DFT results

1. FePt2Ni2 (C2/m): HISS calculated VBM–CBM gap 0.00 eV
2. NbAgNi4 (F-43m): HSEsol calculated VBM–CBM gap 0.00 eV
3. tetragonal Be2SSe (No. 122): HSE06 hybrid DFT calculated VBM–CBM gap 3.72 eV
4. orthorhombic PtSnS (No. 29): HISS+SOC calculated VBM–CBM gap 1.31 eV
5. orthorhombic PdNiGeSi (No. 26): HISS calculated VBM–CBM gap 0.00 eV
6. rhombohedral Mg3Zn2S3Se2 (No. 160), with the lattice vectors of Cd3Zn2S3Se2: DD-r2SCANH calculated VBM–CBM gap 3.60 eV
7. monoclinic MgZnO2 (No. 12), under 10 GPa pressure: HSEsol calculated VBM–CBM gap 4.29 eV [lab value: MgZnO2 (alloy, P63mc): band gap 4.5 eV (film)]
8. trigonal TiMoGeC3 (No. 156), biaxially strained by +1.6% in the (0001) plane, cell otherwise fixed: DFT (PBEsol) calculated VBM–CBM gap 0.00 eV
9. trigonal ZrPt2S2Te4 (No. 156), under 1 GPa pressure: M06-SX calculated VBM–CBM gap 0.00 eV
10. tetragonal PbSe2 (No. 140): BEEF-vdW calculated VBM–CBM gap 0.00 eV
11. hexagonal InFeO3, under 9 GPa pressure: HSE06 hybrid DFT (remark: not the ground state) calculated VBM–CBM gap 1.88 eV
12. monoclinic HfSn4S10 (No. 12): evGW0@PBEsol calculated VBM–CBM gap 1.84 eV
13. hexagonal MgCN2 (No. 194), uniaxial [1-100] strain of -1.2%: HSE06 hybrid DFT calculated VBM–CBM gap 4.94 eV
14. K2FBr (R-3m): GW (G0W0@r2SCAN) calculated VBM–CBM gap 7.12 eV
15. Cs5H3F2 (C2/m), +2.4% biaxial strain in the (001) plane: r2SCAN meta-GGA calculated VBM–CBM gap 3.26 eV
16. triclinic Mg2ScWSO5 (No. 1): HSE06 hybrid DFT calculated VBM–CBM gap 0.00 eV
17. rhombohedral MgLaLuSiO6 (No. 146): HSE06 hybrid DFT calculated VBM–CBM gap 6.80 eV
18. tetragonal Al7PSb6 (No. 119): HSE06 hybrid DFT calculated VBM–CBM gap 1.46 eV
19. rhombohedral Zr3N4 (No. 166), -1.6% equibiaxial strain in (0001): mBJ calculated VBM–CBM gap 1.49 eV [lab value: unstrained Zr3N4 (cubic Th3P4 type, I-43d): band gap 1.6 eV (direct; spectroscopy combined with theory, soft X-ray spectroscopy)]
20. trigonal Sc4In2CN (No. 164): DFT (PBEsol) calculated VBM–CBM gap 0.00 eV
21. rhombohedral CdMg2Zn2Se5 (No. 160): HSE06 hybrid DFT calculated VBM–CBM gap 2.25 eV
22. Ga7As6Bi (I-4m2): HISS calculated VBM–CBM gap 0.77 eV
23. tetragonal AgHg2InTe4 (No. 121): HSE06 hybrid DFT calculated VBM–CBM gap 0.44 eV
24. tetragonal Nb5Mo3 (No. 123), +2% equibiaxial strain in (100): r2SCAN+D3(BJ)-ATM calculated VBM–CBM gap 0.00 eV
25. rhombohedral NaLi2Sb (No. 160): TASK calculated VBM–CBM gap 2.10 eV
26. Cu2Zn3O5 (R3m): MS-B86bl calculated VBM–CBM gap 0.00 eV
27. rhombohedral GaAl6As7 (No. 160): M06-2X calculated VBM–CBM gap 4.06 eV
28. rhombohedral TaW2N3 (No. 155): LDA (VWN) calculated VBM–CBM gap 0.00 eV
29. rhombohedral GaBP2 (No. 160), uniaxial [1-100] strain of +1.5%: OFR2 calculated VBM–CBM gap 0.51 eV
30. wurtzite BeS (P63mc), +1% biaxial strain in the (0001) plane: DD-RSH-CAM calculated VBM–CBM gap 5.34 eV [lab value: unstrained BeS (F-43m): band gap 5.5 eV]
31. orthorhombic Ga2Al2N3As (No. 35): mTASK (remark: doubtful: the gap is so narrow that the bands may be crossed or inverted) calculated VBM–CBM gap 0.14 eV
32. trigonal SnPb5Te6 (No. 162): optPBE-vdW calculated VBM–CBM gap 0.00 eV